DFT results

Crystal; Space group; System; Method; Result; experiment
Ru2CoNi; R-3m; -; PBEsol; "a 2.586 Å; lattice constant c 24.85 Å; ρ_calc 11.07 g/cm3; average nearest-neighbour interatomic distance 2.543 Å; smallest interatomic separation 2.533 Å"; -
MnCoNi2; I4/mmm; -; PET-OMat-S (machine-learned potential); lowest optical-branch frequency at the BZ center (negative for an imaginary mode) 188.1 cm^-1; -
Y2CdSe4; I41/amd; point defect P_Se, substituted fraction x = 1/16; SevenNet-0+D3(BJ) (machine-learned potential); energy of substitution 1.8 eV; -
ScSe2 (001) surface; C2/m; d_slab = 15.7 Å; r²SCAN+rVV10; conduction band minimum below the vacuum level 4.4 eV; -
CoPd5HfGe4; Amm2; -; HSE06; density of states within about 0.4 eV of the Fermi energy 0.315 states/eV per atom; -
orthorhombic AgInSe2; -; -; HSE06; V/N 28 Å3/atom; AgInSe2 (I-42d): volume = 27.00 Å³/atom (diffraction)
Ba2AuN2; C2/c; -; r²SCAN; E_f -0.7 eV/atom; -
NiAu4Sn10; R-3m; -; MACE-MPA-0 (machine-learned potential); V/N 25 Å3/atom; -